First-principles data

| compound | space group | case | functional | remark | result | measured |
|---|---|---|---|---|---|---|
| Al5InP3As3 | Pm, No. 6 | - | PET-OMAD-S (machine-learned potential) | - | E_f -0.4 eV atom⁻¹ | - |
| ZrGe3Si2N8 | Imm2, No. 44 | Ga substitutional on Ge (Ga(Ge)) (6-fold site), substitution level 1/6 | PBE | - | ΔE_sub 0.9 eV | - |
| hcp indium metal | - | substitutional Nb (Nb(In)), substitution level 1/36 | PBE | - | ΔE_sub 1.6 eV | - |
| Ni3GeSi2 | Pmmn | (001) surface, 4.8 Å film | PBE | - | surface energy 1.3 J m-2 | - |
| mitrofanovite Pt3Te4 | R-3m, No. 166 | - | PBE | - | unit-cell edge length a 4.042 Å; cell length c 36.58 Å; calculated density 10.55 g/cc; average nearest-neighbor distance ⟨dNN⟩ 2.667 Å; shortest interatomic contact 2.633 Å | a = 3.99, c = 35.4 Å (trigonal layered mitrofanovite, single crystal, hexagonal setting, synchrotron X-ray diffraction) |
| corundum-type In2O3 | R-3c | (0001) surface, 9.7 Å film | HSE06@PBE | - | calculated lowest direct bandgap 2.815 eV | bulk In2O3 (Ia-3): optical gap 3.7 eV (roughly, the onset of strong absorption, above a weak onset, at an unstated temperature) |
| SnCuO2 | P4mm, No. 99 | ultrathin sheet, 4 layers thick | vdW-DF-cx | doubtful | cleavage energy 0.6 J m-2 | - |
| Pt2Al3 | P-3m1, No. 164 | neutral Pt vacancy (V(Pt)), periodic cell with 30 atoms | r²SCAN | - | average outward displacement of the defect's nearest neighbors -0.009 Å; maximum host-atom displacement Δr_max 0.099 Å | - |
| MgZnO2 | P3m1, No. 156 | In substitutional on Mg (In(Mg)), -1.5% biaxial strain in the (0001) plane, 1/9 doping | PBEsol | - | calculated largest energy gap near the Fermi level 1.273 eV; calculated energy separation between the highest filled and lowest empty states 0.000 eV | Mg0.5Zn0.5O (alloy): band gap 4.5 eV (film) |
| Sb2S3 (diantimony trisulfide) | C2/m, No. 12 | Mg substitutional on Sb (Mg(Sb)) (3-fold site), substitution level 1/12 | r²SCAN+D3(BJ) | - | ΔE_sub -1.6 eV | - |
| FeNiTe2 | P-3m1, No. 164 | - | PBE+rVV10L | doubtful: it includes the strain energy of another functional's geometry | E_f 0.0 eV atom⁻¹ | - |
| PbGeS2 | - | ultrathin sheet | PBE | - | conduction band minimum below the vacuum level 3.1 eV | - |
| Sn2PbSi | P21/m, No. 11 | - | r²SCAN+SOC | - | DOS within ~0.2 eV of EF 0.075 states/eV per atom | - |
| PbCaH4 | Pmn21, No. 31 | - | r²SCAN | - | volume per atom 13 Å3/atom | - |
| Zr2HfSiO8 | Cmm2 | neutral O vacancy (site 2 of 4), 24-atom cell, from the pure elements | r²SCAN | doubtful: it includes the strain energy of another functional's geometry | defect formation enthalpy ΔHf 7.1 eV | - |
| PtSe | P42/mmc, No. 131 | Sb substitutional on Se (Sb(Se)), substitution level 1/16 | PET-OMat-S (machine-learned potential) | - | ΔE_sub 0.7 eV | - |
| SnPtSSe3 | C2/m, No. 12 | - | LAK | - | calculated E_gap 0.7 eV | - |
| rock-salt lanthanum monoselenide | - | neutral Se vacancy (V(Se)), supercell of 32 atoms, under selenium-rich conditions | PBE | - | defect formation enthalpy ΔHf 4.4 eV | - |
| Cu4SeTe3 | P-6m2 | - | PBE | - | DOS within ~0.4 eV of EF 0.494 states/eV per atom | - |
| KMgNiO6I | P312 | (11-20) surface, 10.4 Å film | PBEsol | doubtful: two programs disagree under PBEsol | net magnetic moment μ 0.0 μB/atom | - |
| Hf2Zr2Te5Se3 | - | sheet | HSE06 | - | calculated E_gap 0.0 eV | - |
| IrSe2 (iridium(IV) selenide) | C2/m, No. 12 | - | PBE | - | DOS within ~0.4 eV of EF 0.290 states/eV per atom | - |
| GaAlO3 | R32 | F substituting for O (site 2 of 2), 16.7% F | PBEsol0 | - | calculated largest energy gap near the Fermi level 2.329 eV; calculated energy separation between the highest filled and lowest empty states 0.000 eV; net spin magnetic moment per cell 0.921 μB; maximum local spin moment 0.420 μB | GaAlO3 (alloy, R-3c): band gap 6.45 eV (film, XPS energy-loss onset) |
| Hg4ZnS5 | R3m | (11-20) surface, 4.2 Å film | PBE | - | E_vac − E_VBM 5.7 eV | - |
| SrBiS2F | P4/nmm, No. 129 | ultrathin sheet, 1-layer | r²SCAN+rVV10 | - | E_vac − E_VBM 5.3 eV | - |
| ZrTiH2 | Pmmm, No. 47 | Hf substitutional on Ti (Hf(Ti)), substitution level 1/8 | PBE | doubtful: it includes the strain energy of another functional's geometry | ΔE_sub -0.1 eV | - |
| CdSn2Cl6 | P-31m, No. 162 | - | LDA | - | single-crystal elastic constant C33 50.62 GPa; single-crystal elastic constant C44 19.30 GPa; ν (Hill average) 0.414; polycrystalline P-wave velocity 3.947 km/s; isotropic aggregate VS 1.512 km/s; Debye temperature from elastic constants 172.5 K | - |
| Cd3F2Br4 | I4/mmm, No. 139 | - | LDA | - | E_f -1.4 eV atom⁻¹ | - |
| Fe4Co6MnNi5 | Fmmm, No. 69 | - | PET-OMat-S (machine-learned potential) | - | Voigt–Reuss–Hill shear modulus 74.84 GPa; E_Hill 192.4 GPa; largest normal-mode wavenumber at the simulation cell's Brillouin-zone center 291.9 cm^-1; ν (Hill average) 0.286; polycrystalline P-wave velocity 5.370 km/s; isotropic aggregate VS 2.941 km/s | - |
| Hf3ZrN4 | Pm-3m, No. 221 | - | PET-OMAD-S (machine-learned potential) | - | bulk modulus B 263 GPa | - |
| Sr2Ca2SiGe | Pmn21, No. 31 | (100) surface plane, 4.9 Å thick layer | PBEsol | - | average nearest-neighbor distance ⟨dNN⟩ 2.933 Å; extent of the slab's atomic coordinates along the surface normal 3.018 Å; shortest interatomic contact 2.877 Å | - |
| 2H-tantalum disulphide | - | ultrathin sheet, 1-layer | PBE+D3(BJ) | - | work function Φ 5.9 eV | TaS2 (P63/mmc): work function 5.6 eV |